Within HSE06, cubic ScZrRuPt (space group F-43m) is found to have a density of states N(E) averaged over approximately EF ± 0.2 eV of 0.611 states/eV per atom and an average electron speed at the Fermi level of 4.938 10⁵ m/s.
Within MS0, monoclinic YLuTa2O8 (space group C2) is found to have a hole effective mass mh* harmonically averaged over directions of 1.779 m0 and a formation energy referenced to the C2/c phases of YTaO4 and LuTaO4 of 1.299 meV/atom.
rhombohedral CdZn3S2Te2 (space group R3m) was studied in vdW-DF-cx, where its average volume per atom equals 24.9 Å^3/atom.
Within HSE06, Ba2ZrTiSe6 (space group Fm-3m) (remark: doubtful: the gap is so narrow that the bands may be inverted) is found to have an effective mass of electrons of 0.20 m0.
Mg2Cd3S5 (space group R-3m) was studied in PBEsol, where its calculated band gap equals 0.97 eV.
Within PET-OMAD-S (machine-learned potential), orthorhombic antimony pentoxide (space group Fdd2) (biaxial ε∥ = +1%, (001) plane) is found to have an average volume per atom of 14.5 Å^3/atom. When unstrained Sb2O5 (C2/c) is measured, the volume is 11.37 Å³/atom (diffraction).
K2Mg3SnP4 (space group C222) was studied in r2SCAN (remark: doubtful), where its effective mass of electrons equals 0.35 m0.
Ti2Pt3 (space group I4/mmm) was studied in PBEsol, where its density of states N(E) averaged over approximately EF ± 0.2 eV equals 0.917 states/eV per atom, its G_Hill equals 88.50 GPa, its VRH Young's modulus equals 235.0 GPa, its C11 equals 351.9 GPa, its C12 equals 138.4 GPa and its C13 equals 175.4 GPa.
hexagonal RuPt (space group P-6m2) was studied in LDA+SOC, where its density of states N(E) averaged over approximately EF ± 0.2 eV equals 1.273 states/eV per atom and its average electron speed at the Fermi level equals 3.637 10⁵ m/s.
trigonal NiSbTe (space group P3m1) was studied in optB88-vdW (remark: without LO-TO splitting), where its highest Γ-point phonon frequency equals 216 cm⁻¹.
tetragonal Pd3FeAg2 (space group P4/mmm) was studied in GAM, where its calculated band gap equals 0.00 eV.
Within HSE06, monoclinic RbCdIrBr4Cl2 (space group C2) (biaxial ε∥ = +2.4%, (100) plane) is found to have a calculated Eg^dir of 3.352 eV.
rhombohedral Mg2Zn3Se5 (space group R3m) was studied in r2SCAN, where its lowest optical phonon frequency at Γ (imaginary shown as negative) equals 36.00 cm⁻¹, its ε∞ (isotropic average) equals 5.435, its isotropically averaged refractive index n(λ → ∞) equals 2.331 and its refractive index difference ne − no equals -0.041.
Within PET-MAD-S 1.6 (machine-learned potential), cubic MgZnK2F6 (space group Fm-3m) is found to have a polycrystalline P-wave velocity of 6.264 km/s, a polycrystalline shear wave velocity of 3.538 km/s and an elastic Debye temperature θD of 499.7 K.
Within HSE12, MnP-type nickel monosilicide (space group Pnma) (+1% uniaxial deformation along [100]) is found to have a density of states N(E) averaged over approximately EF ± 0.2 eV of 0.195 states/eV per atom, an E_strained − E_unstrained of 0.692 meV/atom and a uniaxial normal stress (compression negative) of 1.263 GPa.
monoclinic In2GeBr2I2 (space group C2/m) was studied in r2SCAN (remark: doubtful: it relaxed to a cell whose proportions differ from the given one's by over 8%), where its polycrystalline shear wave velocity equals 1.079 km/s and its elastic Debye temperature θD equals 110.4 K.
Within rVV10, SnB2O3H2 (space group P31m) is found to have an average volume per atom of 10.1 Å^3/atom.
rhombohedral NiMoO3 (space group R-3) (biaxial ε∥ = +1%, (0001) plane) was studied in r2SCAN+rVV10, where its density of states N(E) averaged over approximately EF ± 0.2 eV equals 0.318 states/eV per atom, its degree of spin polarisation around EF equals 71.60 %, its maximum local spin moment equals 1.488 μ_B, its E_strained − E_unstrained equals 1.995 meV/atom and its average in-plane stress (σxx + σyy)/2 (tensile > 0) equals 2.994 GPa.
Within r2SCAN, CaSiO2S (space group P4mm) is found to have an average volume per atom of 13.4 Å^3/atom.
zinc-blende MgSe (space group F-43m) was studied in r2SCAN, where its cell parameter a equals 5.939 Å, its calculated density equals 3.275 g cm⁻³, its mean nearest-neighbour (NN) spacing equals 2.572 Å and its average nearest-neighbor distance around Mg (CN = 4) equals 2.572 Å. Experimentally, MgSe (rock salt, Fm-3m) has a density of 4.2 g/cm³.
Within PET-MAD-S 1.6+D3(BJ) (machine-learned potential), monoclinic MgBiSbF8 (space group Cm) is found to have a G_Hill of 24.30 GPa, a VRH Young's modulus of 64.17 GPa, a frequency of the highest optical mode at Γ in the computed cell of 536.3 cm⁻¹ and a ν_VRH of 0.320.
rhombohedral MgCdS2 (space group R3m) (at 1.5 GPa) was studied in PBEsol (remark: without LO-TO splitting), where its highest Γ-point phonon frequency equals 348 cm⁻¹.
Within HSE12s, La3N2S (space group P-3m1) is found to have a calculated band gap of 0.00 eV.
tetragonal HfTiMoNi (space group P4mm) was studied in LDA, where its density of states N(E) averaged over approximately EF ± 0.2 eV equals 0.884 states/eV per atom and its average electron speed at the Fermi level equals 3.238 10⁵ m/s.